{"formula": "Ti4K7ON7", "sg": "Pmc21", "xc": "r2SCANh", "calculated bandgap energy [eV]": 2.84}
{"formula": "KNaSi4O9", "sg": "P-1", "xc": "r2SCAN", "total magnetic moment per atom [μB/atom]": 0.00}
{"formula": "(110) NiFeTh2Sb2 surface", "sg": "I-42d", "xc": "HSE06, as a correction to r2SCAN+rVV10", "HSE06 E_vac − E_VBM at the most stable surface [eV]": 3.64, "EA (HSE06) [eV]": 2.81}
{"formula": "RhLiTe2", "sg": "R-3m", "xc": "r2SCAN", "bulk modulus K [GPa]": 46}
{"formula": "indium phosphate", "sg": "Imma", "measured": "InPO4 (Cmcm): volume 11.75 Å³/atom (diffraction)", "xc": "r2SCAN", "mean atomic volume [Å3/atom]": 14.0}
{"formula": "SrCs2Sb4O12", "sg": "R-3", "xc": "r2SCAN+rVV10", "ΔHf [eV atom⁻¹]": -1.94}
{"formula": "ScBS3", "sg": "R-3", "xc": "r2SCAN", "mean atomic volume [Å3/atom]": 20.4}
{"formula": "NbZr4N5", "sg": "I4/mmm", "xc": "r2SCAN", "shear modulus G [GPa]": 154, "elastic modulus [GPa]": 388}